Simulation summary

NiAgAl<sub>4</sub> (P4/mmm, tetragonal) | r2SCAN+rVV10 | cell volume per atom 16.6 Å3/atom
β-KrF<sub>2</sub>, at 2 GPa | r2SCAN+rVV10 | cell volume per atom 17.6 Å3/atom
GeSbSe<sub>3</sub> (R-3, rhombohedral), +1% uniaxial strain along [1-100] | rVV10 | cell volume per atom 27.8 Å3/atom
CdGa<sub>2</sub>O<sub>4</sub> (P-42m, tetragonal), +1.2% biaxial strain in the (001) plane | r2SCAN+D4 | cell volume per atom 14.1 Å3/atom
LaYO<sub>2</sub> (R-3m, rhombohedral), at 1.5 GPa | DFT (r2SCAN) | cell volume per atom 20.6 Å3/atom
Co<sub>2</sub>NiCu<sub>3</sub>Sn<sub>6</sub> (R-3, rhombohedral), at 8 GPa | hybrid DFT (HSE06) | cell volume per atom 16.5 Å3/atom
CuAl (P4/mmm, tetragonal) | DFT (LDA) | cell volume per atom 12.6 Å3/atom [experimental value: CuAl (C2/m): volume 14.03 Å³/atom (diffraction)]
CaMgAu2Sn (I-4m2) | DFT-PBEsol | cell volume per atom 22.6 Å3/atom
SnCdS<sub>2</sub> (P3m1, trigonal) | DFT (LDA) | cell volume per atom 24.4 Å3/atom
LaMn<sub>2</sub>Ga<sub>2</sub> (I4/mmm, tetragonal) | hybrid DFT (HSE06) (remark: not the ground state) | cell volume per atom 21.6 Å3/atom
AlNb2W3 (P4/mmm) | DFT (r2SCAN) | cell volume per atom 16.4 Å3/atom
SrCd<sub>3</sub>C<sub>4</sub>N<sub>8</sub> (R-3m, rhombohedral) | DFT (r2SCAN) | cell volume per atom 14.1 Å3/atom
Sn5Ge4Si (R3m) | PBEsol+D3(BJ) | cell volume per atom 27.9 Å3/atom
SrAuAs (P6<sub>3</sub>/mmc, hexagonal) | HISS | cell volume per atom 24.5 Å3/atom
CaPtGeSi<sub>2</sub> (I4mm, tetragonal) | DFT (LDA) | cell volume per atom 17.8 Å3/atom
ordered Sn<sub>0.5</sub>Si<sub>0.5</sub>O<sub>2</sub> (I4<sub>1</sub>/a, tetragonal) | PET-OMat-S (machine-learned potential) | cell volume per atom 10.1 Å3/atom
ordered Cs<sub>1.5</sub>Rb<sub>0.5</sub>S (P-4m2, tetragonal), at 0.5 GPa | DFT-PBEsol | cell volume per atom 40.4 Å3/atom
LuAl<sub>2</sub>Si<sub>2</sub> (P-3m1, trigonal), -0.8% biaxial strain in the (0001) plane | PBEsol+D3 | cell volume per atom 18.4 Å3/atom
Ga<sub>3</sub>Al<sub>2</sub>P<sub>2</sub>Sb<sub>3</sub> (R3m, rhombohedral) | hybrid DFT (HSE06) | cell volume per atom 25.4 Å3/atom
CuSiO<sub>3</sub> (R-3, rhombohedral) | PET-OMat-S (machine-learned potential) | cell volume per atom 9.2 Å3/atom
Cd4S3Se (I4/mmm) | MS-PBEl | cell volume per atom 21.4 Å3/atom
Ga<sub>2</sub>AlP<sub>3</sub> (I-4m2, tetragonal) | DFT-PBEsol | cell volume per atom 20.2 Å3/atom
ordered Mg<sub>0.5</sub>Cd<sub>0.5</sub>Y (P4mm, tetragonal) | N12 | cell volume per atom 26.3 Å3/atom
Mg<sub>2</sub>Zn<sub>3</sub>Al (R-3m, rhombohedral) | DFT-PBEsol | cell volume per atom 16.6 Å3/atom
MgHg<sub>4</sub>Se<sub>2</sub>Te<sub>3</sub> (I-4m2, tetragonal) | N12 | cell volume per atom 32.6 Å3/atom
Hf4InPtN2 (P-6m2) | DFT-PBEsol | cell volume per atom 15.7 Å3/atom
B<sub>2</sub>Al<sub>3</sub>As<sub>5</sub> (I-4m2, tetragonal) | PET-OMat-S (machine-learned potential) | cell volume per atom 19.4 Å3/atom
KBaBO<sub>3</sub> (C2/m, monoclinic) | SevenNet-0 (machine-learned potential) | cell volume per atom 16.1 Å3/atom
zinc-blende CdS (F-43m, cubic), -1% biaxial strain in the (110) plane | Stillinger-Weber (force field) | cell volume per atom 24.5 Å3/atom [experimental value: unstrained CdS (F-43m): volume 24.81 Å³/atom (diffraction)]
Zr3TaC (Pm-3m) | DFT-PBEsol | cell volume per atom 18.3 Å3/atom
c-BN, +1% biaxial strain in the (111) plane | DFT (LDA) | cell volume per atom 5.8 Å3/atom [experimental value: unstrained BN (F-43m): volume 5.91 Å³/atom (diffraction)]
Ba<sub>3</sub>TiSn<sub>2</sub>O<sub>9</sub> (P-3m1, trigonal) | r2SCAN+D3(BJ)-ATM | cell volume per atom 13.5 Å3/atom